DFT results

* monoclinic Se2 Te1 in #5: r²SCAN volume 31.1 Å³ per atom
* Nb2CI2 in R-3m: r2SCAN+rVV10 volume 21.4 Å³ per atom
* KThSe4 in Cmmm: r2SCAN+rVV10 volume 29.9 Å³ per atom
* tetragonal La1 Se2 Sr1 in #129: r²SCAN volume 29.4 Å³ per atom
* monoclinic B1 H4 Li1 in #9: r2SCAN+rVV10 volume 8.0 Å³ per atom
* rhombohedral In1 S4 Ta2 in #166: r2SCAN+rVV10 volume 20.1 Å³ per atom
* CeZr2N4 in R-3m: r²SCAN volume 13.2 Å³ per atom
* orthorhombic N3 Rb1 in #63: r2SCAN+rVV10 volume 17.7 Å³ per atom
* rhombohedral Hf1 O6 Sn1 Sr1 Zr1 in #146: r2SCAN+rVV10 volume 14.0 Å³ per atom
* CaB2S4 in R-3: HSE volume 21.2 Å³ per atom
* trigonal As1 Cu1 Mg4 S3 in #156: HSE volume 21.9 Å³ per atom
* tetragonal As2 Ca1 O8 Th1 in #119: r²SCAN volume 14.0 Å³ per atom
* orthorhombic O7 Si2 Tb2 in #62: r²SCAN volume 12.9 Å³ per atom; vs experiment: O7 Si2 Tb2 (P-1): volume 12.14 Å³/atom (diffraction)
* NbRhGe in Pnma: r²SCAN volume 15.4 Å³ per atom
* tetragonal Cl7 Cs3 Hg2 in #139: r2SCAN+rVV10 volume 31.9 Å³ per atom
* rhombohedral Ag1 Nd1 O6 Ti2 in #155: r²SCAN volume 11.5 Å³ per atom